Simulation summary

monoclinic GaAgSe2O8 (space group C2/m), uniaxially strained by +3.6% along [001] by HSE06 hybrid DFT -> maximum first-shell Ga–neighbour separation r_max 1.994 angstrom, mean transverse normal strain -0.081 %
cubic PdCl2 (space group Pa-3) by PET-OMAD-S (machine-learned potential) -> V/N 18.4 Å³/atom [measured: PdCl2 (Pnnm): volume 23.33 Å³/atom (diffraction)]
monoclinic Co2RhIr3W4 (space group C2) by GGA-PBEsol -> ⟨d⟩ from the W site to its 12 NNs 2.690 angstrom
tetragonal GaCdNi4Ti2 (space group P4/mmm) by AM05 -> electronic density of states near the Fermi level (within about 0.2 eV) 0.995 states/eV per atom
orthorhombic TiAl2O5 (space group Pnnm), at 5 GPa by GGA-PBEsol -> electron effective mass 1.97 m_e
Ba2SrSn2O7 (space group I4/mmm), at 5 GPa by r2SCAN meta-GGA -> V/N 14.6 Å³/atom
CuGaSi2O6 (space group R3), -1% biaxial strain in the (0001) plane by HSE06 hybrid DFT -> lattice constant a 4.697 angstrom, c-axis lattice parameter 13.75 angstrom, ρ 5.413 g/cc, mean nearest-neighbour (NN) spacing 1.796 angstrom, min. Ga–1NN distance 1.933 angstrom, maximum first-shell Ga–neighbour separation r_max 2.132 angstrom
tetragonal MnCs2F4 (space group I4/mmm) by PBEsol+SOC -> maximum spin magnetic moment on a single atom 4.506 μ_B, magnitude of the largest atomic orbital magnetic moment 0.001 μ_B
tetragonal Pd5Co4 (space group I4/mmm) by EAM (force field) -> elastic constant C44 91.35 GPa, polycrystalline Poisson's ratio ν (Hill average) 0.355, longitudinal sound velocity vl (polycrystalline) 5.122 km s⁻¹, shear sound speed (polycrystalline) 2.426 km s⁻¹, Debye temperature (elastic) 342.5 K
hexagonal AgMo4GeC2 (space group P-6m2) by GGA-PBEsol -> lowest zone-center optical phonon frequency (negative if imaginary) 70.67 cm^-1
cubic MnCrMo2 (space group Fm-3m) by SevenNet-l3i5 (machine-learned potential) -> bulk modulus B 201 GPa
trigonal Pt2SnS4Se2 (space group P3m1) by vdW-DF-cx (remark: doubtful: it includes the strain energy of another functional's geometry) -> formation energy from the elements -0.51 eV/atom
Mn4AuAl5 (space group P4/mmm) by PET-OMat-S (machine-learned potential) -> formation energy from the elements -0.30 eV/atom
Li (space group Im-3m) by GGA-PBEsol -> V/N 20.1 Å³/atom [measured: volume 21.63 Å³/atom (293 K, diffraction)]
orthorhombic La6GePb2 (space group Amm2) by SevenNet-0 (machine-learned potential) (remark: doubtful) -> V/N 33.7 Å³/atom
tetragonal MoCrNb4B4 (space group P4/m) by r2SCAN meta-GGA -> formation energy from the elements -0.68 eV/atom
orthorhombic C4H6Se2 (space group Fdd2) by HSE06+D3(BJ) -> electron effective mass 1.02 m_e
D022 InPd3 by TASK -> electronic density of states near the Fermi level (within about 0.2 eV) 0.344 states/eV per atom, average Fermi velocity 7.578 10⁵ m/s
tetragonal Ga4Pt5Mn (space group P4/mmm) by GGA-PBEsol -> net spin moment 0.41 μ_B/atom
tetragonal AlCuOSe (space group P4/nmm), at 0.5 GPa by HSE03 -> electronic density of states near the Fermi level (within about 0.2 eV) 0.137 states/eV per atom
tetragonal Sn2Ni2Sr (space group I4/mmm) by r2SCAN+rVV10 -> electronic density of states near the Fermi level (within about 0.2 eV) 0.614 states/eV per atom
orthorhombic ZrSeTe (space group I212121), uniaxially strained by +0.5% along [010] by GGA-PBEsol -> V/N 34.3 Å³/atom
tetragonal Al3Co2Mn (space group P4/mmm) by SevenNet-l3i5 (machine-learned potential) (remark: without LO-TO splitting) -> maximum zone-center phonon frequency (no LO-TO splitting) 367 cm^-1
hexagonal SrCl2 (space group P63/mmc) by r2SCAN meta-GGA -> calculated Eg (direct) 4.341 eV [measured: SrCl2 (Fm-3m): band gap 7.5 eV (Cl K and L2)]
triclinic C52H46Se4 (space group P-1) by r2SCAN+rVV10 (remark: doubtful) -> electron effective mass 8.27 m_e
tetragonal AlZn4Pd5 (space group P4/mmm) by r2SCAN meta-GGA -> lattice constant a 3.100 angstrom, c-axis lattice parameter 14.54 angstrom, ρ 9.751 g/cc, mean nearest-neighbour (NN) spacing 2.619 angstrom
α-cristobalite GeO2 by rev-vdW-DF2 -> V/N 14.4 Å³/atom [measured: GeO2 (P42/mnm): volume 9.26 Å³/atom (diffraction)]
Sc2Bi2Sb2Te9 (space group Cm), at 1 GPa by rev-vdW-DF2 -> electron effective mass 0.89 m_e
orthorhombic Pd11Mn (space group Immm), (001)-plane biaxial strain: +0.8% by GGA-PBEsol (remark: not the ground state) -> net spin moment 0.43 μ_B/atom
trigonal Ni3Sr2 (space group P-3m1) by GGA-PBEsol (remark: without LO-TO splitting) -> maximum zone-center phonon frequency (no LO-TO splitting) 273 cm^-1
TaAg8 (space group I4/mmm) by HSE06 hybrid DFT -> electronic density of states near the Fermi level (within about 0.2 eV) 0.494 states/eV per atom
cubic SiO2 (space group Ia-3d), (111)-plane biaxial strain: +1.5% by r2SCAN meta-GGA -> lowest zone-center optical phonon frequency (negative if imaginary) 31.27 cm^-1